Calculated properties

[GGA-PBEsol] ScBiMn2O6 [R3], +1.2% uniaxial strain along [0001]: net moment = 0.80 μB per atom
[DFT-LDA] TiV3O8 [P2/m], (001)-plane biaxial strain: +1%: net moment = 0.25 μB per atom
[WC] Ni [Fm-3m] (remark: doubtful): net moment = 0.60 μB per atom [measured: saturation moment per atom 0.615 μB (fcc, ground state)]
[r²SCAN] LiFeRhF6 [P42nm]: net moment = 0.44 μB per atom
[vdW-DF] NiO (nickel monoxide) [R-3m], sheared by +1.8% between the [1-100] and [0001] axes: net moment = 0.00 μB per atom
[PBE+U] Ni2OF2 [P42/nmc]: net moment = 0.00 μB per atom
[PBE+U] EuV6Sn6 [P6/mmm]: net moment = 0.53 μB per atom
[r²SCAN] CoSi2 [P6/mmm]: net moment = 0.49 μB per atom
[GGA-PBE] cubic CuRh2O4, (001)-plane biaxial strain: +1%: net moment = 0.07 μB per atom
[DFT-LDA] VMoN2 [P4/mmm], under 3 GPa pressure (remark: doubtful): net moment = 0.00 μB per atom
[r²SCAN] fct iron platinum, (001)-plane biaxial strain: +0.5%: net moment = 1.79 μB per atom [measured: unstrained FePt (P4/mmm): net moment 1.7 μB/atom]
[r²SCAN] W2MnAlO8 [Pc]: net moment = 0.00 μB per atom
[r²SCAN] CrFeO3 [R-3]: net moment = 0.40 μB per atom
[r²SCAN] tolbachite (cupric chloride), sheared by +4.5% between the [100] and [010] axes: net moment = 0.00 μB per atom
[DFT-LDA] MnFe4B2P [I4/mcm], (100)-plane biaxial strain: -4.5%: net moment = 0.62 μB per atom [measured: unstrained MnFe4B2P (alloy, tetragonal Cr5B3 type, I4/mcm): saturation moment per atom 0.9387 μB (5 K, SQUID magnetometry)]
[PBE+U] SrNi2Al2O6 [I4/mcm]: net moment = 0.00 μB per atom
[PBE+D3(BJ)] Mo3ReS5Se3 [P3m1], under uniaxial strain of +1% in the [1-100] direction: net moment = 0.04 μB per atom
[r²SCAN] LiCrOS [P3m1] (remark: not the ground state): net moment = 0.75 μB per atom
[GGA-PBE] Sr4Co9In13 [P-6m2]: net moment = 0.08 μB per atom
[revTPSS] MnGe2 [I4/mcm]: net moment = 0.52 μB per atom
[rev-vdW-DF2] CuNb2MoCo8 [P-4m2]: net moment = 0.48 μB per atom
[GGA-PBEsol] CaRuO3 [Pnma], +0.8% uniaxial strain along [100]: net moment = 0.23 μB per atom
[GGA-PBEsol] ScVAs2 [R-3m], (0001)-plane biaxial strain: +1.6%: net moment = 0.42 μB per atom
[revPBE] BiRuO3 [Pm-3m]: net moment = 0.18 μB per atom
[DFT-LDA] HfVS4, ultrathin sheet: net moment = 0.14 μB per atom
[GGA-PBE] CoNiCu [P3m1], under uniaxial strain of -0.8% in the [11-20] direction: net moment = 0.73 μB per atom
[GGA-PBE] VMnN [I41md], under uniaxial strain of +1.5% in the [100] direction (remark: doubtful): net moment = 0.34 μB per atom
[GGA-PBEsol] SnFeGe [Ima2], spins alternating (110) planes: net moment = 0.00 μB per atom
[GGA-PBEsol] Co2AgCu [P2/m]: net moment = 0.82 μB per atom
[PBE+U] Ba3Ti4V2O15 [C2]: net moment = 0.08 μB per atom
[r²SCAN] GdPtHgMg [F-43m], under 4.5 GPa pressure: net moment = 1.82 μB per atom
[GGA-PBE] Mn4ZnO8 [C2/m], (001)-plane biaxial strain: +0.8%: net moment = 0.15 μB per atom